| crystal | space group | case | theory | remark | result | observed |
|---|---|---|---|---|---|---|
| monoclinic Hf3NbAl2 | No. 12 | - | DFT-r2SCAN | - | lattice parameter a 8.305 Å; unit-cell parameter b 4.794 Å; lattice constant c 5.745 Å; crystallographic density Dx 9.908 g/cc; avg. NN distance rNN 2.814 Å; mean bond length at the Nb site for 14-fold coordination 3.072 Å | - |
| YRu2GeSi | I4mm | - | DFT-r2SCAN | - | lattice parameter a 4.197 Å; lattice constant c 9.685 Å; crystallographic density Dx 7.625 g/cc; avg. NN distance rNN 2.530 Å | - |
| rhombohedral ordered Cs0.8K0.2H | No. 166 | - | DFT-r2SCAN | - | lattice parameter a 4.390 Å; lattice constant c 54.48 Å; crystallographic density Dx 3.155 g/cc; avg. NN distance rNN 3.097 Å | - |
| tetragonal InGa2P2As | No. 119 | +1.2% biaxial strain in the (001) plane | DFT-r2SCAN | - | lattice parameter a 4.052 Å; lattice constant c 16.89 Å; crystallographic density Dx 4.683 g/cc; avg. NN distance rNN 2.436 Å; d_min(As–first shell) 2.463 Å; largest As–ligand distance in the first coordination shell 2.463 Å | - |
| orthorhombic TeO2 (tellurium dioxide) | No. 19 | - | DFT-PBEsol | doubtful | lattice parameter a 4.294 Å | a = 4.343 Å (single crystal, 296 K, single-crystal X-ray diffraction, on the paper's own axes) |
| triclinic MnCr2Se4 | No. 2 | -3% biaxial strain in the (001) plane | DFT-PBEsol | - | lattice parameter a 3.465 Å; unit-cell parameter b 6.047 Å; lattice constant c 6.849 Å; crystallographic density Dx 6.313 g/cc; avg. NN distance rNN 2.469 Å; d_min(Mn–first shell) 2.537 Å | - |
| trigonal SrNiTeO6 | No. 149 | - | DFT-r2SCAN | - | lattice parameter a 5.012 Å; lattice constant c 5.458 Å; crystallographic density Dx 5.173 g/cc; avg. NN distance rNN 1.951 Å; d_min(Sr–first shell) 2.517 Å; largest Sr–ligand distance in the first coordination shell 2.517 Å | - |
| BaPtInSn2 | Imm2 | - | DFT-r2SCAN | - | lattice parameter a 4.808 Å; unit-cell parameter b 4.954 Å; lattice constant c 11.38 Å; crystallographic density Dx 8.393 g/cc; avg. NN distance rNN 2.850 Å; d_min(In–first shell) 2.721 Å | - |